{"compound": "yttrium scandate", "space_group": "P2/m, No. 10", "system": "biaxially strained by -1% in the (001) plane", "method": "GGA-PBE", "lattice constant a [Å]": 5.744, "lattice constant b [Å]": 3.551, "lattice constant c [Å]": 6.135, "density [g/cm³]": 4.827, "mean distance to the nearest neighbour [Å]": 2.151, "shortest distance from O to its first shell of neighbours [Å]": 2.028, "observed": "unstrained YScO3 (perovskite, Pnma): density = 4.931 g/cm³ (from unit-cell volume)"}
{"compound": "zinc-blende zirconium monocarbide", "method": "RPBE", "volume [Å³/atom]": 17, "observed": "ZrC (Fm-3m): volume = 12.98 Å³/atom (298 K, diffraction)"}
{"compound": "ordered Cd0.75Zn0.25Te", "space_group": "Cm, No. 8", "system": "biaxially strained by +3% in the (001) plane", "method": "PW91", "computed band gap [eV]": 0.5}
{"compound": "Ag3Br2I", "space_group": "P-3m1, No. 164", "method": "SevenNet-0 (machine-learned potential)", "volume [Å³/atom]": 26}
{"compound": "Al2GaN4Sc", "space_group": "P4mm, No. 99", "method": "GW (G0W0@PBE)", "computed smallest direct gap [eV]": 1.992}
{"compound": "CaIr4Mn3O12", "space_group": "Im-3, No. 204", "method": "PBE+U", "energy of formation [eV/atom]": -1.6}
{"compound": "GeN4Si2", "space_group": "Pm, No. 6", "method": "MACE-MPA-0 (machine-learned potential)", "volume [Å³/atom]": 11}
{"compound": "BiSbTe", "space_group": "P3m1, No. 156", "system": "+4.5% strain along [1-100], no Poisson relaxation", "method": "PET-MAD-S 1.6 (machine-learned potential)", "energy relative to the unstrained cell [meV/atom]": 10.53, "uniaxial stress, positive in tension [GPa]": 2.117}
{"compound": "HfO6SnSr2", "space_group": "I4/m, No. 87", "system": "keeping the Sr2TiSnO6 lattice", "method": "r²SCAN", "computed band gap [eV]": 5.7}
{"compound": "CNTi2", "space_group": "Pmmm, No. 47", "system": "P4/mmm site ordering", "method": "MACE-MPA-0 (machine-learned potential)", "energy relative to the Pmmm order [meV/atom]": -9.272}
{"compound": "HfNiSi", "space_group": "F-43m", "system": "+1.5% uniaxial strain along [001]", "method": "RPBE", "remark": "without LO-TO splitting", "top optical phonon [cm-1]": 297}
{"compound": "IrRu", "space_group": "P-6m2, No. 187", "system": "(0001)-plane biaxial strain: -3.6%, cell clamped out of plane", "method": "GGA-PBE", "lowest optical phonon at the zone centre (negative if imaginary) [cm⁻¹]": 165.6}